Simulation summary

DFT (PBE) run on Nb4C3Si (P63/mmc) finished: density of states within about 0.4 eV of the Fermi energy = 0.407 states/eV per atom
PBE+D3(BJ) run on WMo3Te8 (Pm), -1% uniaxial strain along [010] finished: density of states within about 0.4 eV of the Fermi energy = 0.360 states/eV per atom, E(ε) − E(0) = 0.817 meV atom⁻¹, uniaxial stress σ (positive in tension) = -0.985 GPa
DFT (PBEsol) run on SnInAg₉Sb (P4mm), uniaxial strain ε = +0.8% along [110] finished: density of states within about 0.4 eV of the Fermi energy = 0.310 states/eV per atom
BLYP run on V₂W₂Se₃Te₅ (P3m1) finished: density of states within about 0.4 eV of the Fermi energy = 0.338 states/eV per atom, spin polarization ratio near the Fermi energy = -19.30 %, highest spin magnetic moment among all atomic sites = 1.016 Bohr magnetons
DFT (PBEsol) run on CrCdO₂ (Cmmm) finished: density of states within about 0.4 eV of the Fermi energy = 0.254 states/eV per atom, spin polarization ratio near the Fermi energy = -21.35 %, highest spin magnetic moment among all atomic sites = 3.272 Bohr magnetons
DFT (PBEsol) run on PdCo₃ (Imm2), alternating spin-up and spin-down (100) planes finished: density of states within about 0.4 eV of the Fermi energy = 1.847 states/eV per atom, highest spin magnetic moment among all atomic sites = 1.791 Bohr magnetons
DFT (PBEsol) run on CrMo₂Ta₃N₆ (C2/m), (001)-plane biaxial strain: -2.25%, cell clamped out of plane finished: density of states within about 0.4 eV of the Fermi energy = 0.364 states/eV per atom
rVV10 run on Al2Pd3 (Fmmm) finished: density of states within about 0.4 eV of the Fermi energy = 0.340 states/eV per atom
DFT (PBEsol) run on VWZr₂O₈ (Cmmm), (001) biaxial strain, ε = -0.5% finished: density of states within about 0.4 eV of the Fermi energy = 0.471 states/eV per atom, spin polarization ratio near the Fermi energy = 69.15 %, highest spin magnetic moment among all atomic sites = 1.654 Bohr magnetons, E(ε) − E(0) = 0.554 meV atom⁻¹, avg. in-plane stress (+ = tension) = -0.907 GPa
DFT (PBE) run on Sc₂Pb₂Se₅ (P3m1), ordered, space group P3m1, 29% unlike pairs finished: density of states within about 0.4 eV of the Fermi energy = 0.363 states/eV per atom
r2SCAN meta-GGA run on Ge₃Ga₂Te₆ (R3m), (0001) biaxial strain, ε = +2% finished: density of states within about 0.4 eV of the Fermi energy = 0.303 states/eV per atom
DFT (PBE) run on ordered Si₀.₅Sn₀.₅ (C222) finished: density of states within about 0.4 eV of the Fermi energy = 0.446 states/eV per atom
r2SCAN meta-GGA run on LiMn (Pm3̄m) (remark: doubtful) finished: density of states within about 0.4 eV of the Fermi energy = 0.847 states/eV per atom
DFT (PBEsol) run on PbSi5Ge6 (P3m1) finished: density of states within about 0.4 eV of the Fermi energy = 0.138 states/eV per atom
DFT (PBE) run on Mo₄WTa₃N₄ (P4mm), (001) biaxial strain, ε = +0.75% finished: density of states within about 0.4 eV of the Fermi energy = 0.326 states/eV per atom
DFT (PBEsol) run on Al₃Ga₃N₄As₂ (Pmm2), uniaxial strain ε = +1% along [010] finished: density of states within about 0.4 eV of the Fermi energy = 0.143 states/eV per atom, E(ε) − E(0) = 0.400 meV atom⁻¹, uniaxial stress σ (positive in tension) = 0.859 GPa
rev-vdW-DF2 run on GaBiSe₂Te (P3m1) finished: density of states within about 0.4 eV of the Fermi energy = 0.254 states/eV per atom
WC run on HfCo5NiGe6 (Cmm2) (remark: doubtful: the result may owe much to the strain of another method's geometry) finished: density of states within about 0.4 eV of the Fermi energy = 0.726 states/eV per atom, spin polarization ratio near the Fermi energy = 2.29 %, highest spin magnetic moment among all atomic sites = 0.210 Bohr magnetons
DFT (PBEsol) run on W₂TaCN₂ (P3m1), at 2 GPa finished: density of states within about 0.4 eV of the Fermi energy = 0.500 states/eV per atom
DFT (PBEsol) run on TaC (P6₃mc) finished: density of states within about 0.4 eV of the Fermi energy = 0.423 states/eV per atom
RPBE run on WHfN₂ (Pmm2) finished: density of states within about 0.4 eV of the Fermi energy = 0.074 states/eV per atom
DFT-LDA run on Cd3MgCu2O6 (P31m) finished: density of states within about 0.4 eV of the Fermi energy = 0.572 states/eV per atom, spin polarization ratio near the Fermi energy = -38.42 %, highest spin magnetic moment among all atomic sites = 0.520 Bohr magnetons
r2SCAN meta-GGA run on HfSeTe (Cm), ordered, space group Cm, 54% unlike pairs finished: density of states within about 0.4 eV of the Fermi energy = 0.140 states/eV per atom
WC run on Zn₅CuO₆ (P3m1) (remark: doubtful) finished: density of states within about 0.4 eV of the Fermi energy = 0.250 states/eV per atom
PBE+U run on NbTa₂VS₈ (Pmmm) finished: density of states within about 0.4 eV of the Fermi energy = 0.388 states/eV per atom, spin polarization ratio near the Fermi energy = 17.40 %, highest spin magnetic moment among all atomic sites = 1.797 Bohr magnetons
DFT (PBEsol) run on TaNBr (P3m1), at 1.5 GPa finished: density of states within about 0.4 eV of the Fermi energy = 0.412 states/eV per atom
DFT (PBE) run on Co₃RuSi₈ (Cmmm) finished: density of states within about 0.4 eV of the Fermi energy = 0.402 states/eV per atom
r2SCAN meta-GGA run on NbHfSi₂O₈ (P2) (remark: doubtful: the average over energy may be far from the value at the Fermi level itself, and can even change the other way) finished: density of states within about 0.4 eV of the Fermi energy = 0.311 states/eV per atom
DFT (PBEsol) run on NiTiSi₄ (P2/c), at 10 GPa finished: density of states within about 0.4 eV of the Fermi energy = 0.343 states/eV per atom
r2SCAN meta-GGA run on Ta₃Si₅Ge₈ (Pmm2) finished: density of states within about 0.4 eV of the Fermi energy = 0.491 states/eV per atom
LAK run on AuSb₂GaTe₅ (P3m1) finished: density of states within about 0.4 eV of the Fermi energy = 0.360 states/eV per atom
DFT (PBE) run on spinel MgV2O4 (Fd-3m) (remark: not the ground state) finished: density of states within about 0.4 eV of the Fermi energy = 0.578 states/eV per atom, spin polarization ratio near the Fermi energy = 91.81 %, highest spin magnetic moment among all atomic sites = 1.806 Bohr magnetons; vs observed: ordered moment = 0.47 μB (for V, the component along c, at a low temperature, by neutron diffraction, on a single crystal)